Task: estimate the r2SCAN0 result for body-centered cubic vanadium metal.
Answer: lattice constant a 3.018 Å
In experiments on it, a = 3.04 Å (bcc, 298 K).

Task: estimate the DFT-PBE result for CsAg₅Te₃ (space group P4₂/mnm).
Answer: formation energy -0.30 eV per atom

Q: What does r2SCAN0 give for KSbSe₂ (space group P-1) (geometry from r2SCAN plus rVV10 nonlocal correlation)?
A: The calculated least direct gap is 2.95 eV.

Task: estimate the an optimally tuned hybrid with spin-orbit coupling result for 2H-tungsten(IV) selenide (space group P6₃/mmc) (geometry from r2SCAN plus rVV10 nonlocal correlation).
Answer: calculated least direct gap 1.61 eV
Measurements on it find a smallest direct gap of 1.71 eV (2H, 77 K, A exciton transition energy, exciton binding not added).

Q: What does PBE0 give for xenotime YPO4 (space group I41/amd)?
A: The highest phonon at Γ with LO-TO splitting is 1203 cm⁻¹.

Q: What does r2SCAN+D4 give for Zr₂Ag (space group I4/mmm)?
A: The volume is 21.2 Å³ per atom.
As measured, it has a volume of 21.08 Å³/atom (diffraction).

Q: What does BLYP give for La₄Cu₆MnS₁₀ (space group P-1)?
A: The calculated least direct gap is 1.24 eV.

Q: What does r2SCAN+D4 give for spinel cadmium thioindate?
A: The volume is 23.0 Å³ per atom.
As measured, it has a volume of 22.48 Å³/atom (diffraction).

Task: estimate the vdW-DF3-opt2 result for CrSb2 (space group Pnnm).
Answer: volume 22.6 Å³ per atom
Measurements on CrSb2 (Pnnm) find a volume of 22.59 Å³/atom (diffraction).

Task: estimate the DFT-PBE result for trirutile-type nickel tantalate.
Answer: volume 11.6 Å³ per atom
When it is measured, the volume is 11.33 Å³/atom (diffraction).

Q: What does r2SCAN0 give for defect chalcopyrite HgIn₂Te₄?
A: The formation energy is -0.51 eV per atom.

Task: estimate the B3LYP result for L10 platinum manganese.
Answer: spin moment of Mn 4.27 μB
When MnPt (P4/mmm) is measured, the ordered moment is 4.3 μB (for Mn, atomically ordered).

Task: estimate the hybrid DFT (HSE06) result for zinc-blende BP (space group F-43m).
Answer: volume 11.6 Å³ per atom
In the lab, BP (F-43m) shows a volume of 11.77 Å³/atom (diffraction).

Q: What does MS2 give for α-zirconium monosilicide (space group Pnma)?
A: The lattice constant a is 7.001 Å, the lattice constant b is 3.778 Å and the lattice constant c is 5.298 Å.
As measured, it has a = 6.968, b = 3.778, c = 5.291 Å (diffraction, on the paper's own axes).

Task: estimate the rVV10 result for Ti₂GaN (space group P6₃/mmc).
Answer: bulk modulus 155 GPa
As measured, it has a bulk modulus of 189 GPa (hexagonal, fit to compression data up to about 50 GPa).

Task: estimate the DFT-PBE result for CoPt3 (space group Pm-3m).
Answer: elastic constant C33 322 GPa, elastic constant C44 111 GPa and elastic constant C66 111 GPa
When CoPt3 (Pm-3m) is measured, the C44 is 102 GPa (L12 ordered (Cu3Au type), single crystal, 300 K, inelastic neutron scattering).